Simulation summary

crystal	space group	system	functional	remark	result	measured
PdAu	R-3m	+1% biaxial strain in the (0001) plane	DFT-r2SCAN	doubtful	density of states within about 0.2 eV of the Fermi level 0.576 states/eV per atom	-
HfTi2MoN4	P3m1	at 4.5 GPa	SCAN	-	density of states within about 0.2 eV of the Fermi level 0.533 states/eV per atom	-
KCuVN2	P-4m2	-	LAK	-	volume 15.9 Å³/atom	-
trigonal Co$_5$Ru	No. 164	ε$_{biax}$ = -1.2% in the (0001) plane	DFT-PBE	-	volume 11.3 Å³/atom	-
tetragonal Ga$_2$InN$_3$	No. 119	+2% [001] uniaxial strain, lateral dimensions fixed	DFT-PBEsol	-	hole mass (harmonic mean over directions) 0.179 m_e; energy relative to the unstrained cell 3.513 meV/atom; uniaxial stress, positive in tension 4.644 GPa	-
orthorhombic GeO	No. 62	-	optB88-vdW	-	computed smallest direct gap 1.819 eV	-
InSbSe$_3$	-	atomically thin sheet	DFT-PBEsol	without LO-TO splitting	highest zone-center phonon frequency 207 cm-1	-
trigonal Al$_3$AsPSb	No. 156	+2.25% shear, axes [0001] and [11-20]	DFT-r2SCAN	-	energy relative to the unstrained cell 1.381 meV/atom; shear stress 0.815 GPa	-
rhombohedral CCrMoSi	No. 160	-	SevenNet-l3i5 (machine-learned potential)	-	volume 12.0 Å³/atom	-
tetragonal B$_2$GaP$_3$	No. 119	-	DFT (LDA)	doubtful: the gap is so narrow that the bands may be inverted	mean electron effective mass 0.33 m_e	-
orthorhombic Cd$_2$GeMg$_2$O$_8$Si	No. 44	-	DFT-PBEsol	-	volume 11.0 Å³/atom	-
cubic BrCu	No. 205	-	DFT-PBEsol	without LO-TO splitting	highest zone-center phonon frequency 195 cm-1	BrCu (F-43m): highest zone-centre phonon = 138 cm⁻¹ (single crystal, 80 K, Raman)